First-principles data

Q: What does PBEsol give for GeSiN2O (space group P21)?
A: The shortest Si–neighbor distance in the first coordination shell is 1.635 Å and the first-shell Si bond distance (max.) is 1.738 Å.

Task: estimate the PBE result for lonsdaleite germanium (+2% [11-20] uniaxial strain).
Answer: lowest zone-center optical phonon frequency (negative if imaginary) 52.75 1/cm

Task: estimate the HSE06@PBE result for GeHfO4 (space group Cmmm) (-2.4% [001] uniaxial strain).
Answer: computed energy gap 3.3 eV

Task: estimate the PBE result for gadolinium orthogallate (space group C2/m).
Answer: ΔE_f -2.5 eV atom⁻¹

Task: estimate the PBE+D3(BJ) result for ZrNBr (space group Pmmn) (-1.6% biaxial strain in the (001) plane).
Answer: harmonic mean of the directional hole effective masses 0.772 m0, E_strain 6.901 meV per atom and average in-plane normal stress (+ tensile, − compressive) -3.195 GPa

Task: estimate the WC result for K3LiO2 (space group Pn-3m) (at 4 GPa).
Answer: computed minimum direct band gap 1.851 eV

Q: What does PBEsol give for thiospinel cobalt(II,III) sulfide (-0.75% [001] uniaxial strain)?
A: The density ρ is 5.305 g/cc, the nearest-neighbor distance averaged over all atoms is 2.127 Å, the shortest Co–neighbor distance in the first coordination shell is 2.089 Å, the first-shell Co bond distance (max.) is 2.225 Å and the strain averaged over the two transverse directions is 0.255 %.
In the lab, unstrained Co3S4 (linneite, cubic, Fd-3m) shows a density of 4.86 g/cm³.

Task: estimate the r²SCAN result for SnZnO2 (space group C2/m).
Answer: electron effective mass m* 0.20 m0

Task: estimate the r²SCAN result for monoclinic ferric orthophosphate (space group P21/c).
Answer: maximum atom-resolved spin moment 4.150 Bohr magnetons
When FePO4 (Pnma) is measured, the ordered moment is 4.15 μB (for Fe, at 2 K, by neutron diffraction, on a powder).

Q: What does PBE0 give for SrPbHf2O6 (space group Fm-3m)?
A: The computed minimum direct band gap is 5.293 eV.

Q: What does PBEsol give for Hf2ZrNbO8 (space group P-4m2)?
A: The average volume per atom is 11 Å^3/atom.

Task: estimate the AM05 result for La2FeO4 (space group I4/mmm) (remark: doubtful: it includes the strain energy of another functional's geometry).
Answer: ΔE_f -2.7 eV atom⁻¹